Computed values

orthorhombic SnGeSe$_{2}$ (Pmn2$_{1}$) was studied in rev-vdW-DF2, where its V/N equals 25 Å³ per atom.

Within PBE+D3(BJ), monoclinic ZrTiCl$_{8}$ (P2) (cell parameters taken from HfZrCl$_{8}$) is found to have a lowest q = 0 optical phonon frequency ν$_{opt}$ (minus sign if imaginary) of 35.77 cm^-1, an orientationally averaged electronic relative permittivity ε$_{r}$,∞ of 3.479 and a directionally averaged long-wavelength refractive index of 1.865.

trigonal TiTaNb$_{2}$N$_{4}$ (P3m1) was studied in PET-MAD-S 1.6 (machine-learned potential), where its G$_{VRH}$ equals 217.3 GPa, its Young's modulus (Voigt–Reuss–Hill average) equals 507.9 GPa, its elastic stiffness c11 equals 527.1 GPa, its elastic stiffness c12 equals 114.8 GPa, its elastic stiffness c13 equals 84.25 GPa and its elastic stiffness c33 equals 690.9 GPa.

tetragonal LiBa$_{2}$LaTi$_{4}$O$_{12}$ (I4/mmm) was studied in SevenNet-l3i5 (machine-learned potential), where its formation enthalpy equals -3.0 eV/atom.

Within optB88-vdW, bcc silicon is found to have a DOS within ~0.4 eV of E$_{F}$ of 0.488 states/eV per atom and an energy difference ΔE with respect to the Pm-3m phase of 258.0 meV atom⁻¹.

rhombohedral Fe$_{2}$Co$_{2}$PdPtMnNi (R3m) (under 12 GPa) was studied in GGA-PBE, where its ΔV/V equals -8.826 %.

B2 RuNb (Pm-3m) was studied in r2SCAN+rVV10, where its DOS within ~0.2 eV of E$_{F}$ equals 1.548 states/eV per atom and its average v$_{F}$ equals 3.460 10⁵ m/s.

Within MACE-MPA-0 (machine-learned potential), tetragonal tungsten trioxide (P-42$_{1}$m) is found to have a V/N of 14 Å³ per atom. Measurements on WO3 (P21/c) find a volume of 13.24 Å³/atom (diffraction).

monoclinic Tl$_{2}$ZnSnS$_{4}$ (C2/m) was studied in MACE-MPA-0 (machine-learned potential), where its bulk elastic modulus equals 24 GPa.

tetragonal VWGe$_{2}$Si$_{2}$ (P4/mmm) ((001)-plane biaxial strain: +2%) was studied in r²SCAN, where its strain perpendicular to the (001) plane equals -0.772 %.

rock-salt CaS (Fm-3m) was studied in HSE06@PBE, where its calculated E$_{g}$ equals 3.5 eV. When it is measured, the band gap is 4.5 eV.

orthorhombic Ti$_{3}$Mn$_{3}$Si$_{8}$ (Pmm2) was studied in GGA-PBE, where its net magnetic moment μ equals 0.0 μ_B/atom.

Within rev-vdW-DF2, AlSb2PTe5 (P-3m1) (P-3m1 order with 0% unlike pairs) is found to have a V/N of 29 Å³ per atom.

BaMoP2O8 (C2/m) (+1.6% biaxial strain in the (001) plane) was studied in GGA-PBEsol, where its a equals 8.504 Å, its b-axis lattice constant equals 5.352 Å, its c-axis lattice parameter equals 7.619 Å, its crystal density equals 4.060 g/cm³, its average distance from each atom to its closest neighbor equals 1.681 Å and its shortest bond length from O to its first coordination sphere equals 1.518 Å. In experiments on BaMoP2O8 (C2/m), a = 8.211, b = 5.276, c = 7.816 Å (diffraction structure refinement, on the paper's own axes).

monoclinic AgAl (Pm) ((001)-plane biaxial strain: +3%) was studied in r²SCAN, where its DOS within ~0.2 eV of E$_{F}$ equals 0.277 states/eV per atom and its average in-plane stress (tensile positive) equals 4.065 GPa.

cubic Cd$_{4}$TeS$_{3}$ (P-43m) was studied in GGA-PBEsol, where its harmonic average of the effective mass of holes over crystal directions equals 0.204 m_e.